Calculations on beta-tin nitride (#176) (+1% (0001) biaxial strain) with PBEsol yield a lattice constant a of 8.920 Å, a unit-cell edge length c of 3.418 Å, a volumetric mass density of 5.812 g/cc, an avg. NN distance r$_{NN}$ of 2.038 Å, a d$_{min}$(Sn–first shell) of 2.037 Å and a longest center-to-vertex distance in the Sn coordination polyhedron of 2.069 Å. In experiments on unstrained Sn3N4 (γ, spinel, Fd-3m), the density is 7.42 g/cm³.

With PBE, we obtain for CN$_{2}$Nb$_{3}$ (#187) (-4.5% (0001) biaxial strain) a lattice constant a of 2.857 Å, a unit-cell edge length c of 8.750 Å, a volumetric mass density of 8.560 g/cc, an avg. NN distance r$_{NN}$ of 2.190 Å, a d$_{min}$(C–first shell) of 2.194 Å and a longest center-to-vertex distance in the C coordination polyhedron of 2.194 Å.

With rev-vdW-DF2, we obtain for Ge$_{4}$SSe$_{2}$Te (#6) (-2.25% uniaxial strain parallel to [010]) a lattice constant a of 4.568 Å, a length of lattice vector b of 3.831 Å, a unit-cell edge length c of 10.99 Å, a volumetric mass density of 5.250 g/cc, an avg. NN distance r$_{NN}$ of 2.561 Å and a d$_{min}$(S–first shell) of 2.445 Å.

Calculations on Ti2PtPdSi4 (Pm) (at 10 GPa) with r2SCAN yield a lattice constant a of 4.670 Å, a length of lattice vector b of 3.707 Å, a unit-cell edge length c of 6.417 Å, a volumetric mass density of 7.616 g/cc, an avg. NN distance r$_{NN}$ of 2.397 Å and a d$_{min}$(Pd–first shell) of 2.388 Å.

With r2SCAN, we obtain for Ca2SrTi3O9 (Cmmm) (at 4 GPa) a lattice constant a of 5.449 Å, a length of lattice vector b of 16.33 Å, a unit-cell edge length c of 3.851 Å, a volumetric mass density of 4.413 g/cc, an avg. NN distance r$_{NN}$ of 2.075 Å and an average distance from the Ca site to its 12 nearest neighbors of 2.715 Å.

Calculations on HfO$_{6}$SnZn$_{2}$ (#146) (P = 8 GPa) with PBEsol yield a lattice constant a of 5.217 Å, a unit-cell edge length c of 13.92 Å, a volumetric mass density of 7.956 g/cc, an avg. NN distance r$_{NN}$ of 1.980 Å, a d$_{min}$(Zn–first shell) of 1.965 Å and a longest center-to-vertex distance in the Zn coordination polyhedron of 1.975 Å.

Calculations on Na4FeGaO5 (Cmcm) with PBE+U yield a lattice constant a of 9.810 Å, a length of lattice vector b of 5.796 Å and a unit-cell edge length c of 10.19 Å.

Calculations on Pb2TiZrO6 (P4/mmm) (at 4.5 GPa) with PBEsol yield a lattice constant a of 4.022 Å, a unit-cell edge length c of 7.961 Å, a volumetric mass density of 8.376 g/cc, an avg. NN distance r$_{NN}$ of 2.124 Å and an average distance from the Pb site to its 12 nearest neighbors of 2.835 Å.

With rev-vdW-DF2, we obtain for SnGe3Se4 (Pm) (-0.75% biaxial strain in the (001) plane) a lattice constant a of 4.388 Å, a length of lattice vector b of 3.930 Å, a unit-cell edge length c of 11.19 Å, a volumetric mass density of 5.615 g/cc, an avg. NN distance r$_{NN}$ of 2.617 Å and a d$_{min}$(Sn–first shell) of 2.787 Å.

With LDA, we obtain for Pb$_{5}$S$_{4}$Se (#139) (P = 3 GPa) a lattice constant a of 4.107 Å, a unit-cell edge length c of 29.03 Å, a volumetric mass density of 8.434 g/cc, an avg. NN distance r$_{NN}$ of 2.880 Å, a d$_{min}$(Pb–first shell) of 2.865 Å and a longest center-to-vertex distance in the Pb coordination polyhedron of 2.968 Å.

Calculations on NbS$_{3}$TeW (#156) (-3% (0001) biaxial strain) with PBE+D3(BJ) yield a lattice constant a of 3.131 Å, a unit-cell edge length c of 12.99 Å, a volumetric mass density of 7.537 g/cc, an avg. NN distance r$_{NN}$ of 2.494 Å, a d$_{min}$(Te–first shell) of 2.901 Å and a longest center-to-vertex distance in the Te coordination polyhedron of 2.901 Å.

With PBEsol, we obtain for δ-Ga$_{3}$Ni$_{5}$ (-1% uniaxial strain parallel to [001]) a lattice constant a of 6.709 Å, a length of lattice vector b of 7.432 Å, a unit-cell edge length c of 3.658 Å, a volumetric mass density of 9.151 g/cc, an avg. NN distance r$_{NN}$ of 2.433 Å and a d$_{min}$(Ni–first shell) of 2.378 Å. Measurements on Ga3Ni5 (Cmmm) find a = 6.72, b = 7.53, c = 3.77 Å (diffraction, on the paper's own axes).

With PBE, we obtain for HfMoN$_{2}$ (#187) a lattice constant a of 3.005 Å, a unit-cell edge length c of 5.562 Å, a volumetric mass density of 11.55 g/cc, an avg. NN distance r$_{NN}$ of 2.202 Å, a d$_{min}$(Hf–first shell) of 2.267 Å and a longest center-to-vertex distance in the Hf coordination polyhedron of 2.267 Å.

Calculations on hexagonal rhenium diboride with PBEsol yield a lattice constant a of 2.895 Å, a unit-cell edge length c of 7.464 Å, a volumetric mass density of 12.74 g/cc, an avg. NN distance r$_{NN}$ of 1.955 Å, a d$_{min}$(Re–first shell) of 2.225 Å and a longest center-to-vertex distance in the Re coordination polyhedron of 2.251 Å. Experiment gives it a = 2.899, c = 7.493 Å (synchrotron powder XRD) and a density of 12.68 g/cm³ (hexagonal, theoretical density).

Calculations on CN$_{2}$O$_{2}$Pr$_{2}$ (#164) (-0.75% uniaxial strain parallel to [11-20]) with PBEsol yield a lattice constant a of 3.854 Å, a unit-cell edge length c of 8.235 Å, a volumetric mass density of 5.575 g/cc, an avg. NN distance r$_{NN}$ of 1.847 Å, a d$_{min}$(Pr–first shell) of 2.306 Å and a longest center-to-vertex distance in the Pr coordination polyhedron of 2.321 Å. In experiments on unstrained CN2O2Pr2 (P-3m1), a = 3.914, c = 8.332 Å (powder X-ray diffraction).

With PBEsol, we obtain for Mg$_{3}$S$_{4}$Se$_{4}$Zn$_{5}$ (#6) a lattice constant a of 9.450 Å, a length of lattice vector b of 3.953 Å, a unit-cell edge length c of 9.454 Å, a volumetric mass density of 3.973 g/cc, an avg. NN distance r$_{NN}$ of 2.385 Å and a β (conventional cell) of 92.90 °.

Calculations on Cu3Ti-type Cu$_{3}$Sn (+1.5% (001) biaxial strain) with LDA yield a lattice constant a of 4.271 Å, a length of lattice vector b of 5.467 Å, a unit-cell edge length c of 4.636 Å, a volumetric mass density of 9.490 g/cc, an avg. NN distance r$_{NN}$ of 2.570 Å and a d$_{min}$(Cu–first shell) of 2.536 Å. Experiment gives Cu3Sn (Pmmn) a = 4.32, b = 5.49, c = 4.74 Å (diffraction, on the paper's own axes). Experiment gives unstrained Cu3Sn (orthorhombic Cu3Ti type, Pmmn) a density of 8.9 g/cm³.

Calculations on bismuth antimonide (#160) (+3% (11-20) biaxial strain) with PBEsol yield a lattice constant a of 4.514 Å, a unit-cell edge length c of 11.71 Å, a volumetric mass density of 8.169 g/cc, an avg. NN distance r$_{NN}$ of 3.011 Å, a d$_{min}$(Sb–first shell) of 3.011 Å and a longest center-to-vertex distance in the Sb coordination polyhedron of 3.563 Å. In the lab, unstrained BiSb (R-3m) shows a density of 8.392 g/cm³ (284.15 K, specific gravity of Bi-Sb alloy).

With PBEsol, we obtain for BaCu$_{2}$Se$_{2}$ (#139) a lattice constant a of 3.990 Å, a unit-cell edge length c of 12.94 Å, a volumetric mass density of 6.809 g/cc and an avg. NN distance r$_{NN}$ of 2.649 Å. Experimentally, BaCu2Se2 (I4/mmm) has a = 4.04, c = 13.185 Å (diffraction).

With PBE, we obtain for ClLuO$_{4}$Y$_{2}$ (#123) (P = 9 GPa) a lattice constant a of 3.774 Å, a unit-cell edge length c of 8.316 Å, a volumetric mass density of 6.341 g/cc, an avg. NN distance r$_{NN}$ of 2.282 Å, a d$_{min}$(O–first shell) of 2.115 Å and a longest center-to-vertex distance in the O coordination polyhedron of 2.300 Å.

With r2SCAN, we obtain for CeNiSn (P63/mmc) (at 0.5 GPa) a lattice constant a of 4.446 Å, a unit-cell edge length c of 7.663 Å, a volumetric mass density of 8.040 g/cc, an avg. NN distance r$_{NN}$ of 2.779 Å, a d$_{min}$(Sn–first shell) of 2.567 Å and a longest center-to-vertex distance in the Sn coordination polyhedron of 2.567 Å.

With r2SCAN, we obtain for HgZn7SeTe7 (Pm) (-1% uniaxial strain along [001]) a lattice constant a of 7.494 Å, a length of lattice vector b of 4.325 Å, a unit-cell edge length c of 14.06 Å, a volumetric mass density of 5.941 g/cc, an avg. NN distance r$_{NN}$ of 2.614 Å and a d$_{min}$(Te–first shell) of 2.618 Å.

With PBE+D3(BJ), we obtain for Se$_{4}$SnZr (#10) a lattice constant a of 5.980 Å, a length of lattice vector b of 3.770 Å, a unit-cell edge length c of 6.710 Å, a volumetric mass density of 5.776 g/cc, an avg. NN distance r$_{NN}$ of 2.698 Å and a β (conventional cell) of 92.15 °.

Calculations on GeSi$_{3}$Sn$_{2}$ (#44) (-1.5% uniaxial strain parallel to [010]) with PBEsol yield a lattice constant a of 4.087 Å, a length of lattice vector b of 4.077 Å, a unit-cell edge length c of 17.72 Å, a volumetric mass density of 4.435 g/cc, an avg. NN distance r$_{NN}$ of 2.467 Å and a d$_{min}$(Si–first shell) of 2.403 Å.

With r2SCAN, we obtain for HfN$_{6}$Ti$_{5}$ (#2) (-1.2% (100) biaxial strain) a lattice constant a of 3.000 Å, a length of lattice vector b of 5.996 Å, a unit-cell edge length c of 6.822 Å, a volumetric mass density of 7.147 g/cc, an avg. NN distance r$_{NN}$ of 2.093 Å and a d$_{min}$(Hf–first shell) of 2.156 Å.

With PBEsol, we obtain for a two-dimensional crystal of antimony sulfide a lattice constant a of 3.807 Å, a length of lattice vector b of 10.73 Å, an avg. NN distance r$_{NN}$ of 2.510 Å and a vertical distance between the top and bottom atoms of 4.966 Å.

With r2SCAN, we obtain for Ba$_{3}$S$_{6}$W (#225) a lattice constant a of 10.51 Å, a volumetric mass density of 4.506 g/cc, an avg. NN distance r$_{NN}$ of 2.689 Å, a d$_{min}$(Ba–first shell) of 2.892 Å and a longest center-to-vertex distance in the Ba coordination polyhedron of 3.726 Å.

With PBEsol, we obtain for As$_{3}$Ga$_{2}$In (#44) (P = 2 GPa) a lattice constant a of 4.057 Å, a length of lattice vector b of 12.18 Å, a unit-cell edge length c of 5.751 Å, a volumetric mass density of 5.601 g/cc, an avg. NN distance r$_{NN}$ of 2.453 Å and a d$_{min}$(Ga–first shell) of 2.425 Å.

With PBE, we obtain for HfN$_{6}$Ta$_{3}$Ti$_{2}$ (#25) a lattice constant a of 3.104 Å, a length of lattice vector b of 4.378 Å, a unit-cell edge length c of 9.349 Å, a volumetric mass density of 11.78 g/cc, an avg. NN distance r$_{NN}$ of 2.174 Å and a d$_{min}$(Ti–first shell) of 2.137 Å.

Calculations on Sr2IrNiO6 (I4/m) with PBE yield a lattice constant a of 5.554 Å, a unit-cell edge length c of 8.031 Å, a volumetric mass density of 7.001 g/cc and an avg. NN distance r$_{NN}$ of 2.088 Å.

Calculations on BaSrTi2O6 (Fm-3m) with PBEsol yield a lattice constant a of 7.876 Å, a volumetric mass density of 5.665 g/cc, an avg. NN distance r$_{NN}$ of 2.132 Å, a d$_{min}$(Sr–first shell) of 2.785 Å and a longest center-to-vertex distance in the Sr coordination polyhedron of 2.785 Å.

With PBEsol, we obtain for As$_{3}$Ga$_{4}$P (#8) (-3% (001) biaxial strain) a lattice constant a of 14.26 Å, a length of lattice vector b of 3.834 Å, a unit-cell edge length c of 6.887 Å, a volumetric mass density of 5.251 g/cc, an avg. NN distance r$_{NN}$ of 2.373 Å and a d$_{min}$(Ga–first shell) of 2.347 Å.